Simulation summary

ThTe2Br2 (space group C2/m, no. 12) by HSE06 -> computed E_g (direct) 1.03 eV
RbNaSiO3 (space group Pc, no. 7) by r2SCAN -> ε_s 7
germanium monosulfide (GeS) (space group P213, no. 198) by r2SCAN+rVV10 -> average volume per atom 22 Å3/atom; vs lab value: GeS (Pnma): volume = 20.48 Å³/atom (diffraction)
CaTh2N2F4 (space group I4/mmm, no. 139), temperature: 300 by PBEsol -> largest eigenvalue of the κ_l tensor at room temperature (Peierls–Boltzmann equation, DFT-PBEsol) 7.07 W/(m·K), lowest directional κ_L at room temperature from the PBEsol phonon Boltzmann transport equation 1.86 W/(m·K), lattice thermal conductivity anisotropy κ_max/κ_min at room temperature (PBEsol, BTE) 3.81, average κ_L at room temperature without isotope scattering (PBEsol, phonon BTE) 5.34 W/(m·K), average fractional linewidth Γ/ω at room temperature from the phonon BTE with PBEsol force constants 3.5 %, ratio of off-diagonal to total phonon thermal conductivity at room temperature in a PBEsol BTE calculation 8 %
TmAg2AsS4 (space group P2) by r2SCAN+rVV10 -> average volume per atom 21 Å3/atom
TaI2Br3 (space group Pmmn, no. 59) by rev-vdW-DF2 -> net spin moment 0.0 μB per atom
Sc2AsI2 (space group P-3m1, no. 164) by LDA -> ρ 5.38 g cm⁻³, total density of states (TDOS) at E_F 0.32 per eV per atom
CeOsPN (space group P4/nmm) by r2SCAN -> r2SCAN plasma frequency 2.67 eV, ρ(300 K) for 8 nm × 8 nm wire from r2SCAN 34.4 μΩ·cm, Ziman resistivity ρ_e-ph at T = 77 K (r²SCAN) 4.59 μΩ·cm, temperature coefficient of resistivity (TCR) due to electron-phonon scattering at room temperature, calculated with r2SCAN 0.37 % per K, electron transport lifetime τ_tr at room temperature (Drude model, r2SCAN) 24.1 fs, r2SCAN electrical resistivity anisotropy ratio (max/min) 148.24